{"compound": "8H-ZnS", "space_group": "P63mc", "system": "at 12 GPa", "method": "DFT (PBEsol)", "mean atomic volume [Å3/atom]": 17.1, "measured": "ZnS (8-layer polytype, P63mc) at ambient pressure: volume = 19.71 Å³/atom (diffraction)"}